Calculated properties

With WC, we obtain for the (100) surface of BiInSe3 (Pnma) (4.9 Å film) a calculated bandgap energy of 0.64 eV. As measured, BiInSe3 (alloy, R-3m) has a band gap of 0.85 eV (film, optical). With PET-MAD-S 1.6 (machine-learned potential), we obtain for K2TeI2Br2 (Fmmm) a polycrystalline transverse sound velocity of 1.181 km s⁻¹ and an elastic-constant Debye temperature T<sub>D</sub> of 115.4 K. Calculations on Mg3Rh2Zn4 (C2/m) with PET-OMat-S (machine-learned potential) yield a G<sub>VRH</sub> of 39.43 GPa, a Young's modulus (Voigt–Reuss–Hill average) of 103.2 GPa, a Poisson's ratio (Voigt–Reuss–Hill average) of 0.309, a polycrystalline longitudinal elastic wave velocity v<sub>l</sub> of 4.692 km s⁻¹, a polycrystalline transverse sound velocity of 2.467 km s⁻¹ and an elastic-constant Debye temperature T<sub>D</sub> of 330.2 K. With r2SCAN, we obtain for the (001) surface of Sc2TaNbGe2 (P-4m2) (22.1 Å film) a work function of 2.58 eV. With r2SCAN, we obtain for Fr<sub>6</sub>Rb<sub>2</sub>Cu<sub>5</sub>Ag<sub>3</sub> (Fmmm) an E<sub>form</sub> of 0.43 eV/atom. With r2SCAN, we obtain for the YTi<sub>2</sub>Ga<sub>2</sub> (100) surface (I4/mmm) (4.0 Å thick) an average nearest-neighbor distance ⟨d<sub>NN</sub>⟩ of 2.641 Å, a film thickness (nucleus to nucleus) of 2.189 Å and a closest atom–atom distance of 2.545 Å. Calculations on AgCu2Al4 (I4mm) with PET-MAD-S 1.6 (machine-learned potential) yield a cell volume per atom of 14.6 Å3/atom. With r2SCAN+D3(BJ), we obtain for the ordered Mg<sub>0.25</sub>Cd<sub>0.25</sub>Zn<sub>0.5</sub>O (100) surface (I-4m2) (11.1 Å thick) (remark: doubtful: it includes the strain energy of another functional's geometry) a specific surface energy of 0.97 J/m^2. Calculations on ordered PbSnSe<sub>0.5</sub>Te<sub>1.5</sub> (C2/m) with PET-OMat-S (machine-learned potential) yield an E<sub>form</sub> of -0.38 eV/atom. Calculations on the neutral magnesium vacancy in Mg<sub>2</sub>NiAl<sub>3</sub> (P6<sub>3</sub>/mmc) (36-atom supercell, elemental reference states) with PBEsol yield a formation energy of 1.42 eV. With HSE06, we obtain for the neutral barium vacancy (site 1 of 2) in BaWN<sub>3</sub> (P1) (30 atoms per supercell) a calculated energy of the lowest unoccupied state relative to the highest occupied state of 1.233 eV and a largest local magnetic moment (spin contribution) of 0.288 μB. Calculations on the ScPdAuZn (110) surface (F-43m) (9.0 Å thick) with HSE06 (remark: doubtful: the k-mesh, or the interpolation on it, may be too coarse) yield a density of states N(E) averaged over approximately E<sub>F</sub> ± 0.2 eV of 0.384 states/eV per atom. Calculations on Cd substituting for In (site 2 of 4) in ScIn4Ga3N8 (Cm) (1 in 8) with r2SCAN yield a ΔE<sub>sub</sub> of 2.36 eV. Calculations on VRuAg<sub>2</sub> (P4/nmm) with PET-OMAD-S (machine-learned potential) yield an E<sub>form</sub> of -0.03 eV/atom. Calculations on Cs5HF4 (I4/m) with PET-MAD-S 1.6 (machine-learned potential) yield a C<sub>44</sub> of 7.39 GPa, a Poisson's ratio (Voigt–Reuss–Hill average) of 0.273, a polycrystalline longitudinal elastic wave velocity v<sub>l</sub> of 2.809 km s⁻¹, a polycrystalline transverse sound velocity of 1.569 km s⁻¹ and an elastic-constant Debye temperature T<sub>D</sub> of 171.5 K. With r2SCAN+D3(BJ), we obtain for ordered La<sub>2</sub>Si<sub>0.5</sub>Ge<sub>0.5</sub>Br<sub>2</sub> (P2/m) an E<sub>form</sub> of -1.82 eV/atom. With r2SCAN, we obtain for the V<sub>2</sub>IrC (11-20) surface (R3m) (5.6 Å thick) an average nearest-neighbor distance ⟨d<sub>NN</sub>⟩ of 2.074 Å, a film thickness (nucleus to nucleus) of 4.452 Å and a closest atom–atom distance of 1.941 Å. With MACE-MPA-0 (machine-learned potential), we obtain for the Mg<sub>4</sub>Au<sub>5</sub>Al (101) surface (P4/mmm) (12.7 Å thick) a specific surface energy of 0.95 J/m^2. Calculations on Nb<sub>2</sub>Ru (Fmmm) with HSE06 yield a G<sub>VRH</sub> of 66.21 GPa, a Young's modulus (Voigt–Reuss–Hill average) of 181.8 GPa, a Poisson's ratio (Voigt–Reuss–Hill average) of 0.373, a polycrystalline longitudinal elastic wave velocity v<sub>l</sub> of 5.797 km s⁻¹, a polycrystalline transverse sound velocity of 2.609 km s⁻¹ and an elastic-constant Debye temperature T<sub>D</sub> of 345.4 K. With r2SCAN, we obtain for the ordered Ba<sub>0.5</sub>Ca<sub>0.5</sub>F (11-20) surface (R-3m) (10.9 Å thick) a specific surface energy of 0.46 J/m^2. With r2SCAN, we obtain for the (010) surface of Zr2IrP (P21/m) (3.8 Å film) a specific surface energy of 1.93 J/m^2. With r2SCAN, we obtain for neutral H at an interstitial site (H_i) in LiCaUF8 (I-4, No. 82) (33-atom cell, μi = μi(pure element)) a formation energy of -0.67 eV. Calculations on the Sr<sub>2</sub>PtZn (010) surface (Amm2) (8.9 Å thick) with r2SCAN (remark: doubtful) yield a density of states N(E) averaged over approximately E<sub>F</sub> ± 0.2 eV of 0.458 states/eV per atom. With optB88-vdW, we obtain for Mn substituting for Ni in CuNiIrS4 (Imma) (1 in 4) a density of states N(E) averaged over approximately E<sub>F</sub> ± 0.4 eV of 0.473 states/eV per atom, a spin polarization ratio near the Fermi energy of -2.34 %, a total magnetic moment per cell of 2.641 μB and a largest local magnetic moment (spin contribution) of 2.551 μB. Calculations on tantalum replacing niobium in TiNbAl<sub>2</sub> (P4/mmm) (1 of 8 replaced) with r2SCAN yield a lattice constant a of 3.989 Å, a unit cell dimension c of 4.090 Å, an average distance from the dopant site to its 12 nearest neighbors of 2.838 Å and a per-atom volume change ΔV/V<sub>0</sub> of -0.057 %. Calculations on the HfPdNiAl (11-20) surface (P-3m1) (10.4 Å thick) with r2SCAN+rVV10 yield a density of states N(E) averaged over approximately E<sub>F</sub> ± 0.2 eV of 0.580 states/eV per atom. Calculations on beryllium replacing aluminum in chalcopyrite copper aluminum ditelluride (1 of 8 replaced) with LDA (remark: doubtful: it includes the strain energy of another functional's geometry) yield a ΔE<sub>sub</sub> of 0.53 eV. With PET-OMat-S (machine-learned potential), we obtain for gallium replacing niobium in δ′-niobium nitride (P6<sub>3</sub>/mmc) (1 of 24 replaced) a ΔE<sub>sub</sub> of 3.05 eV. With PBEsol, we obtain for a neutral tantalum-on-zinc antisite defect in TaIrRhZn (I-4m2) (32-atom supercell, elemental reference states) a formation energy of 0.69 eV. With PET-OMat-S (machine-learned potential), we obtain for the (100) surface of V4Ru4Ni5 (I4/m) (4.6 Å film) a specific surface energy of 2.77 J/m^2. With PBEsol, we obtain for the iridium (10-11) surface (R-3m) (11.7 Å thick) a calculated bandgap energy of 0.00 eV. When bulk Ir (phase not stated) is measured, the band gap is 0 eV (metallic, no gap). Calculations on strontium replacing lanthanum in LaTi<sub>2</sub>O<sub>6</sub> (I-42m) (1 of 4 replaced) with PBEsol yield a density of states N(E) averaged over approximately E<sub>F</sub> ± 0.4 eV of 0.500 states/eV per atom.